DFT results

InAl₂GaBAs₅ (space group Cm), under biaxial strain of +2% in the (001) plane by revPBE0 => theoretical minimum direct band gap 2.068 eV
ordered Si₀.₁Ge₀.₉ (space group Cm) by HSE12s => theoretical minimum direct band gap 1.186 eV, reciprocal of the direction-averaged inverse hole effective mass 0.101 m₀
Ga₄NP₂As (space group Cm) by HSE => theoretical minimum direct band gap 0.457 eV
ordered Hg₀.₅Mg₀.₅Se₀.₇₅Te₀.₂₅ (space group P4̄m2), under biaxial strain of +0.8% in the (100) plane by HSE => theoretical minimum direct band gap 0.916 eV, E(ε) − E(0) 0.862 meV per atom, direction-averaged in-plane stress σip (positive for tension) 0.591 GPa
LiO (space group P42/mnm) by DD-RSH-CAM => theoretical minimum direct band gap 9.398 eV; vs lab value: LiO (P63/mmc): optical gap 3.0 eV (powder, 295 K, UV/Vis diffuse reflectance)
gallium(III) phosphate (space group I4̄) by HISS => theoretical minimum direct band gap 8.127 eV; vs lab value: GaPO4 (P3121): band gap 7.1 eV
rhombohedral germanium(II) telluride, external pressure of 0.5 GPa by PBE0 => theoretical minimum direct band gap 1.622 eV
AgBiF₄ (space group I4₁/amd), under biaxial strain of +2.4% in the (001) plane by HSE => theoretical minimum direct band gap 5.151 eV, E(ε) − E(0) 6.157 meV per atom, direction-averaged in-plane stress σip (positive for tension) 2.597 GPa
Ga₂NP (space group Pmc2₁), at the lattice parameters of Al₂NP by M06-HF => theoretical minimum direct band gap 6.521 eV
1T-platinum disulphide, +2.25% [11̄00]/[0001] shear strain by rev-vdW-DF2 => theoretical minimum direct band gap 0.659 eV
Be₄Se₃O (space group P4̄3m), +1% [110] uniaxial strain by TASK => theoretical minimum direct band gap 2.961 eV
zinc-blende ZnSe (space group F-43m), -2% biaxial strain in the (110) plane by HSE => theoretical minimum direct band gap 2.435 eV; vs lab value: unstrained ZnSe (F-43m): band gap 2.67 eV (300 K, direct)
barium dioxide (space group Pa3̄) by DD-r2SCANH => theoretical minimum direct band gap 5.711 eV
ordered Cd₀.₇₅Hg₀.₂₅S (space group Cmmm) by r2SCANh+SOC (remark: doubtful) => theoretical minimum direct band gap 0.938 eV
HfTi₂S₆ (space group P3̄1m), under biaxial strain of -1.5% in the (0001) plane by r2SCAN+D3(BJ) => theoretical minimum direct band gap 0.931 eV
Cd₄PbS₃Se₂ (space group Imm2) by r2SCAN0 => theoretical minimum direct band gap 3.343 eV
VCuSe₂ (space group P6₃mc) by HSE => theoretical minimum direct band gap 0.744 eV, reciprocal of the direction-averaged inverse hole effective mass 1.175 m₀
Ca₂MgN₂ (space group C2/m), under biaxial strain of -1% in the (001) plane by r2SCANh => theoretical minimum direct band gap 1.276 eV
ordered ZnSn₀.₅Ge₀.₅N₂ (space group I4̄), +0.5% [001] uniaxial strain by HSE => theoretical minimum direct band gap 2.010 eV
GaAl₂As₃ (space group I4̄m2), external pressure of 2 GPa by B1WC => theoretical minimum direct band gap 2.173 eV
LaCuO₂ (space group P6₃/mmc), +1% biaxial strain in (0001), no Poisson relaxation by PBE0 => theoretical minimum direct band gap 4.701 eV
Al5PSb4 (space group R3m) by LAK => theoretical minimum direct band gap 0.744 eV
ordered CdSnAs₀.₅PSb₀.₅ (space group C2) by HSE => theoretical minimum direct band gap 0.580 eV
ordered MgS₀.₂Se₀.₈ (space group I4/mmm) by GW (G₀W₀@r2SCAN) => theoretical minimum direct band gap 3.535 eV